Simulation summary

r²SCAN gives indium sesquioxide in P3_121, No. 152 (+1% (11-20) biaxial strain) a volume of 12.4 Å³/atom. Measurements on unstrained In2O3 (R-3c) find a volume of 12.61 Å³/atom (diffraction).
PBE predicts that high quartz (silicon dioxide) has a volume of 14.0 Å³/atom. In experiments on SiO2 (P6222), the volume is 13.23 Å³/atom (diffraction).
PBE gives In2PAs in Pca21 a volume of 25.5 Å³/atom.
PBEsol predicts that ZrHf3O8 in C222 (+1% biaxial strain in the (010) plane) has a volume of 14.0 Å³/atom.
PET-MAD-S 1.6 (machine-learned potential) predicts that the rubidium palladium silver fluoride Rb2PdAgF6 in I4/mmm, No. 139 ([001] axis strained uniaxially by -2%) has a volume of 16.1 Å³/atom.
PBE gives Pt2Mo-type VNi2 in Immm, No. 71 (at 1.5 GPa) a volume of 11.4 Å³/atom. Experiment gives VNi2 (Immm) at ambient pressure a volume of 11.57 Å³/atom (diffraction).
MACE-MPA-0 (machine-learned potential) predicts that the magnesium cadmium zinc oxide MgCd2ZnO4 in P3m1, No. 156 (-1.5% (11-20) biaxial strain) has a volume of 14.4 Å³/atom.
MACE-MPA-0 (machine-learned potential) predicts that Li4CSe6O in P31m, No. 157 (remark: doubtful: it relaxed to a cell whose proportions differ from the given one's by over 8%) has a volume of 18.8 Å³/atom.
PET-OMat-S (machine-learned potential) gives RhCu intermetallic in P-6m2, No. 187 a volume of 13.2 Å³/atom.
PBE gives Al5N2P2As in Cm, No. 8 a volume of 16.4 Å³/atom.
PBEsol predicts that Ac3Ge in P63/mmc has a volume of 33.2 Å³/atom.
PBEsol predicts that MgGeSi2P4 in I-4, No. 82 has a volume of 20.0 Å³/atom.